MACE-MPA-0 (machine-learned potential) predicts that HfPtRhZn (I-4m2) has a heat of formation of -0.90 eV per atom.

optB88-vdW predicts that NiSi (nickel monosilicide) (Pmmn) has a computed electronic band gap of 0.00 eV. In experiments on NiSi (Pnma), the band gap is 0 eV (a metal, no gap).

MACE-MPA-0 (machine-learned potential) predicts that Cd3ZnS4 (I-42m) has a cell volume per atom of 24.6 Å³/atom.

DFT-r2SCAN predicts that AuGaGdZn2 (I-4m2) has a mean density of states in a window of roughly ±0.2 eV centred on EF of 0.463 states/eV per atom, a spin polarization near the Fermi level of -0.71 % and a maximum local spin moment of 7.207 μ_B.

DFT (LDA) gives Nb3VS10 (Pm) (remark: doubtful: it includes the strain energy of another functional's geometry) a heat of formation of -0.92 eV per atom.

DFT-PBEsol gives MgSi2 (R-3m) a heat of formation of 0.00 eV per atom.

DFT-r2SCAN predicts that Ag3BiK3P (R3m) has an εs of 12.4.

DFT-HSE06 predicts that S2SeTeZn4 (I-4) ((100) plane strained biaxially by +2%) has a computed minimum direct band gap of 2.470 eV.

DFT-HSE06 gives AgIrTi4 (P4/mmm) a mean density of states in a window of roughly ±0.2 eV centred on EF of 0.341 states/eV per atom.

DFT-r2SCAN gives AlN2Y (P3m1) an a-axis lattice constant of 3.464 Å, a c lattice constant of 5.482 Å, a density of 4.194 g cm⁻³ and a mean nearest-neighbor separation of 1.978 Å.

DFT-r2SCAN predicts that AlCo3 (Fm-3m) has a density of 7.479 g cm⁻³, a mean nearest-neighbor separation of 2.449 Å, an a-axis lattice constant of 5.656 Å and an avg. NN distance at the Co site (8 neighbors) of 2.449 Å.

DFT-PBEsol predicts that MoSi8VW2 (Pmmm) has a mean density of states in a window of roughly ±0.4 eV centred on EF of 0.256 states/eV per atom, a Voigt–Reuss–Hill shear modulus of 173.1 GPa, a Young's modulus (Voigt–Reuss–Hill average) of 410.2 GPa, a Poisson's ratio (Hill) of 0.185, a longitudinal wave speed cL in a polycrystal of 7.579 km s⁻¹ and a polycrystalline shear wave velocity of 4.713 km s⁻¹.